Calculated properties

When Sb substituting for S in PtSTe (P3m1) (16.7% Sb) is calculated with PBE+D3(BJ), the lattice constant a is 3.867 Å, the lattice constant c is 4.827 Å, the mean distance from the doped site to its 3 nearest neighbours is 2.652 Å and the change in volume per atom is 3.648 %.

We ran DFT-r2SCAN on cubic YSn₃ and found that its lattice constant a is 4.696 Å. Experimentally, it has a = 4.667 Å (experimental value quoted from Kawashima et al.).

We ran DFT-PBEsol on an O substitutional on N (O_N) in B1 aluminium nitride (substitution level 1/16) and found that its lattice constant a is 4.076 Å, its mean distance from the doped site to its 6 nearest neighbours is 2.095 Å and its change in volume per atom is 2.013 %.

We ran DFT-PBE on InGa₂AlO₆ (Cm, no. 8) and found that its lattice constant a is 12.56 Å, its lattice constant b is 3.114 Å and its lattice constant c is 6.033 Å.

We ran DFT-PBE on MgAl₃B₈ (P6/mmm, no. 191) and found that its lattice constant a is 3.025 Å and its lattice constant c is 13.29 Å.

When MoSeTe (P-3m1) is calculated with PBE+D3(BJ), the lattice constant a is 3.381 Å, the lattice constant c is 13.20 Å, the density is 7.693 g/cm³, the mean distance to the nearest neighbour is 2.593 Å and the mean spacing of the layers is 6.597 Å.

We ran DFT-PBEsol on a W substitutional on Nb (W_Nb) in Li₂TaNbO₆ (R3, no. 146) (substitution level 1/4) and found that its lattice constant a is 5.144 Å, its lattice constant c is 13.76 Å, its mean distance from the doped site to its 6 nearest neighbours is 1.944 Å and its change in volume per atom is -0.045 %.

When a Sn substitutional on In (Sn_In) (site 1 of 2) in In₂AlGaS₆ (R3, no. 146) (substitution level 1/6) is calculated with DFT-PBEsol, the lattice constant a is 6.348 Å, the lattice constant c is 16.97 Å, the mean distance from the doped site to its 6 nearest neighbours is 2.664 Å and the change in volume per atom is 0.819 %.

When zinc blende aluminium phosphide is calculated with DFT-PBEsol, the lattice constant a is 5.467 Å, the density is 2.355 g/cm³, the mean distance to the nearest neighbour is 2.367 Å and the shortest distance between two atoms is 2.367 Å. In experiments on it, a = 5.46 Å (300 K) and the density is 2.38 g/cm³ (zincblende).

When InGaAlP₃ (P3m1, no. 156) is calculated with DFT-PBE, the lattice constant a is 3.998 Å and the lattice constant c is 9.802 Å.

When an Al substitutional on Si (Al_Si) in ZnSiO₃ (zinc metasilicate) (R32, no. 155) (12.5% Al doping) is calculated with DFT-PBEsol, the lattice constant a is 4.921 Å, the lattice constant c is 12.87 Å, the mean distance from the doped site to its 6 nearest neighbours is 1.925 Å and the change in volume per atom is 0.644 %.

We ran DFT-PBEsol on a Pd substitutional on Ni (Pd_Ni) (next to 8 Ni and 4 Pt) in FePt₂Ni₅ (P4/mmm, no. 123) (10% Pd doping) and found that its lattice constant a is 5.179 Å, its lattice constant c is 3.594 Å, its mean distance from the doped site to its 12 nearest neighbours is 2.613 Å and its change in volume per atom is 2.372 %.

When Ge substituting for Sb in InAlPSb (R3m) (1 in 7) is calculated with DFT-r2SCAN, the lattice constant a is 4.231 Å, the lattice constant c is 20.90 Å, the mean distance from the doped site to its 4 nearest neighbours is 2.503 Å and the change in volume per atom is -1.675 %.

When a vanadium substitutional on Zr in HfZr₂TiO₈ (P4̄2m, no. 111) (substitution level 1/4) is calculated with DFT-PBEsol, the lattice constant a is 4.987 Å, the lattice constant c is 5.053 Å, the mean distance from the doped site to its 8 nearest neighbours is 2.160 Å and the change in volume per atom is -1.974 %.

When a Zn substitutional on Al (Zn_Al) in HfTaAlC (P3̄m1, no. 164) (substitution level 1/8) is calculated with DFT-PBE, the lattice constant a is 3.188 Å, the lattice constant c is 14.14 Å, the mean distance from the doped site to its 12 nearest neighbours is 3.063 Å and the change in volume per atom is 0.141 %.

When a C substitutional on N (C_N) (site 2 of 4) in ordered In₀.₇₅Ga₀.₂₅N (P3m1, no. 156) (substitution level 1/16) is calculated with DFT-PBEsol, the lattice constant a is 3.446 Å, the lattice constant c is 11.31 Å, the mean distance from the doped site to its 4 nearest neighbours is 2.091 Å and the change in volume per atom is 0.467 %.

We ran DFT-PBEsol on a F substitutional on O (F_O) (site 2 of 6) in Pb₃ZrTi₂O₉ (Pmm2, no. 25) (substitution level 1/18) and found that its lattice constant a is 3.978 Å, its lattice constant b is 12.39 Å, its lattice constant c is 3.979 Å, its mean distance from the doped site to its 2 nearest neighbours is 2.264 Å and its change in volume per atom is -1.840 %.

We ran DFT-PBEsol on Sb substituting for S in wurtzite CdS (P63mc) (1 in 18) and found that its lattice constant a is 4.139 Å, its lattice constant c is 6.809 Å, its mean distance from the doped site to its 4 nearest neighbours is 2.728 Å and its change in volume per atom is 1.775 %.

When TiAu₂ (I4/mmm, no. 139) is calculated with DFT-PBEsol, the lattice constant a is 3.412 Å, the lattice constant c is 8.458 Å, the density is 14.90 g/cm³, the mean distance to the nearest neighbour is 2.787 Å and the shortest distance between two atoms is 2.787 Å. As measured, it has a = 3.419 Å.

We ran DFT-PBEsol on Sn substituting for Al in GaAlN2 (P3m1) (1 in 9) and found that its lattice constant a is 3.175 Å, its lattice constant c is 5.158 Å, its mean distance from the doped site to its 4 nearest neighbours is 2.126 Å and its change in volume per atom is 3.061 %.

When a free-standing 2D crystal of SnS₂ (tin(IV) sulfide) is calculated with DFT (LDA), the lattice constant a is 3.618 Å, the mean distance to the nearest neighbour is 2.553 Å, the height between the outermost atoms is 2.936 Å and the mean distance from S to its 3 nearest neighbours is 2.553 Å.

We ran DFT-r2SCAN on a Ge substitutional on Ga (Ge_Ga) in wurtzite gallium(III) antimonide (12.5% Ge doping) and found that its lattice constant a is 4.356 Å, its lattice constant c is 7.119 Å, its mean distance from the doped site to its 4 nearest neighbours is 2.722 Å and its change in volume per atom is 1.242 %.

When a Ge substitutional on Ga (Ge_Ga) in Cu₂InGaSe₄ (I4̄, no. 82) (substitution level 1/4) is calculated with DFT-PBEsol, the lattice constant a is 5.681 Å, the lattice constant c is 11.37 Å, the mean distance from the doped site to its 4 nearest neighbours is 2.549 Å and the change in volume per atom is 1.032 %.

When a Sb substitutional on Sn (Sb_Sn) in SnGeSi₂O₈ (Pm, no. 6) (substitution level 1/4) is calculated with DFT-PBEsol, the lattice constant a is 4.374 Å, the lattice constant b is 2.876 Å, the lattice constant c is 8.936 Å, the mean distance from the doped site to its 6 nearest neighbours is 2.040 Å and the change in volume per atom is 0.943 %.